Computed values

compound	space group	case	experiment	functional	remark	result
CdC2N2Se2	C2/c	-	-	GW (G₀W₀@r²SCAN)	-	calculated minimum direct energy gap 4.339 eV
Sr2BiSbO6	R-3	-	-	r²SCAN+D4	-	calculated band gap 2.78 eV
Au1 Ga1 Zr1	#216	-	-	DFT (r2SCAN)	-	enthalpy of formation -0.65 eV atom⁻¹
LaNiZnGe2	I-4m2	-	-	rSCAN	-	electronic DOS in a window of about ±0.2 eV centered on the Fermi energy 0.284 states/eV per atom
Co2PtPd	P4/mmm	-	-	SevenNet-0 (machine-learned potential)	-	elastic modulus C44 83.29 GPa; isotropic Poisson ratio (VRH) 0.346; polycrystalline longitudinal sound velocity 4.647 km/s; transverse sound velocity vt of the polycrystalline aggregate 2.253 km/s; elastic-constant Debye temperature TD 316.7 K
2H-InAs	-	biaxial ε∥ = -1.5%, (0001) plane	unstrained InAs (F-43m): volume = 27.79 Å³/atom (diffraction)	DFT (LDA)	-	cell volume per atom 26.7 A^3/atom
Nb4Rh4Sn3Sb	P-43m	-	-	DFT (r2SCAN)	doubtful: two programs disagree under PBEsol	electronic DOS in a window of about ±0.4 eV centered on the Fermi energy 0.881 states/eV per atom
ZnC₄H₄S₄	#5	-	-	DFT (r2SCAN)	-	⟨dNN⟩ for S 1.684 angstrom
Ga2 N1 Sc6	#225	biaxial ε∥ = -0.5%, (001) plane	-	PET-OMat-S (machine-learned potential)	-	elastic strain energy 0.484 meV atom⁻¹; average in-plane stress (tensile positive) -0.826 GPa
α-V₂O₅	-	-	static permittivity = 13.84	DFT (r2SCAN)	-	static dielectric constant 16.6
Ca3 S7 Se1 Zn5	#156	-	-	DFT (PBEsol)	-	electron effective mass 0.21 m₀
Ni4 Si3 Sn1 Y2	#38	-	-	DFT (r2SCAN)	-	frequency of the lowest Γ-point optical mode (negative values denote imaginary frequencies) 94.68 1/cm